First-principles data

Task: estimate the DFT-HSE06 result for a neutral O interstitial in HfZrO4 in I41/a (24-atom cell).
Answer: calculated widest band gap in the vicinity of the Fermi level 5.825 eV and calculated ε(lowest unoccupied) − ε(highest occupied) 5.825 eV

Task: estimate the AM05 result for trigonal ScIn2Y3Al6N12 in P31m, no. 157 (remark: doubtful: it includes the strain energy of another functional's geometry).
Answer: ΔH_mix relative to InYAl2N4 (P3m1) and ScYAl2N4 (P3m1) 2.536 meV per atom

Task: estimate the optB88-vdW result for the (110) surface of LiRuGa2 in Fm-3m (8.6 Å film).
Answer: D(E) averaged from about 0.2 eV below to about 0.2 eV above EF 0.389 states/eV per atom

Q: What does DFT-PBEsol give for a Nb substitutional on Ti (site 2 of 2) in orthorhombic HfTi3O8 in Immm, no. 71 (1 in every 9 substituted)?
A: The a-axis length is 6.050 Å, the unit cell dimension b is 6.590 Å, the lattice parameter c is 6.607 Å, the average nearest-neighbor distance at the 6-coordinate dopant site is 1.987 Å and the relative variation of the volume per atom is 1.182 %.

Q: What does DFT-PBEsol give for neutral O in an interstitial position in trigonal WMoN2 in P3m1, no. 156 (32-atom simulation cell)?
A: The maximum displacement of a host atom from its unrelaxed position is 0.333 Å.

Task: estimate the DFT-PBE result for a (100) slab of monoclinic NbMo in P2/m, no. 10 (t_film = 3.7 Å).
Answer: E_vac − EF 3.78 eV

Q: What does WC give for ZrN in P63/mmc?
A: The D(E) averaged from about 0.2 eV below to about 0.2 eV above EF is 0.264 states/eV per atom.

Q: What does PBE0@PBE give for a (100) slab of monoclinic gallium(III) oxide (t_film = 6.0 Å)?
A: The conduction band minimum below the vacuum level is 4.05 eV.
As measured, the (100) surface of Ga2O3 (C2/m) has an electron affinity of 4 eV (single crystal, (100) face, photoemission spectroscopy).

Task: estimate the GFN1-xTB (tight binding) result for a neutral Li interstitial in GeSi7 in R3m (under +1% of biaxial strain in the (0001) plane ({111} on the underlying cubic axes), 32-atom cell).
Answer: calculated widest band gap in the vicinity of the Fermi level 0.226 eV and calculated ε(lowest unoccupied) − ε(highest occupied) 0.000 eV

Task: estimate the DFT-PBEsol result for the (11-20) surface of GaAlN2 in P3m1 (4.7 Å film).
Answer: surface energy σ 2.24 J/m2

Q: What does DFT (LDA) give for a (010) slab of monoclinic Ca4PAsI2 in C2/m, no. 12 (t_film = 4.4 Å) (remark: doubtful: it includes the strain energy of another functional's geometry)?
A: The surface energy σ is 0.73 J/m2.

Task: estimate the vdW-DF result for a neutral vacant S site (site 2 of 3) in trigonal TaMoS3Se in P3m1, no. 156 (24-atom host supercell, chemical potentials taken from the elemental phases) (remark: doubtful: it includes the strain energy of another functional's geometry).
Answer: formation enthalpy 2.91 eV

Task: estimate the PET-MAD-S 1.6+D3(BJ) (machine-learned potential) result for monoclinic TiPt2S2Se4 in Cm, no. 8.
Answer: bulk modulus 40 GPa

Task: estimate the PBE+D3(BJ) result for the (11-20) surface of Al2PAs in R3m (3.9 Å film).
Answer: ionization potential 5.68 eV

Task: estimate the r²SCAN+rVV10 result for a (001) slab of rock-salt thorium mononitride in Fm-3m, no. 225 (t_film = 12.8 Å).
Answer: E_vac − EF 2.42 eV
In the lab, ThN (Fm-3m) shows a work function of 3.1 eV.

Task: estimate the DFT-PBE result for a (11-20) slab of trigonal GaAlB2N4 in P3m1, no. 156 (t_film = 4.3 Å).
Answer: ionization potential 4.97 eV

Q: What does DFT-PBE give for a (010) slab of orthorhombic BaSrCuO3 in Imm2, no. 44 (t_film = 8.0 Å)?
A: The conduction band minimum below the vacuum level is 2.22 eV.

Q: What does PET-OMat-S (machine-learned potential) give for the (10-10) surface of hexagonal FeGe in P6/mmm (15.8 Å film)?
A: The surface energy σ is 1.25 J/m2.

Task: estimate the DFT (LDA) result for a two-dimensional crystal of graphite (carbon) in P63/mmc, no. 194 (1-layer slab) (remark: doubtful).
Answer: E_vac − EF 4.48 eV
Experiment gives C (graphene, P63/mmc) a work function of 4.5 eV (monolayer, UPS).

Task: estimate the GW (G₀W₀@PBE) result for rhombohedral NaLiTa2O6 in R3, no. 146.
Answer: calculated bandgap 4.80 eV

Q: What does AM05 give for tetragonal BaMn2As2 (barium manganese arsenide) in I4/mmm, no. 139 (remark: not the ground state)?
A: The net magnetization is 0.79 μB per atom.

Task: estimate the PET-OMat-S (machine-learned potential) result for a (100) slab of orthorhombic TaMo in Cmmm, no. 65 (t_film = 9.6 Å).
Answer: surface energy σ 3.04 J/m2

Q: What does DFT (LDA) give for InAlSe2 in Cm (remark: doubtful: it includes the strain energy of another functional's geometry)?
A: The formation energy is -0.54 eV atom⁻¹.

Q: What does DFT-PBEsol give for RuPtRh2Ni2 in C2/m?
A: The formation energy is 0.05 eV atom⁻¹.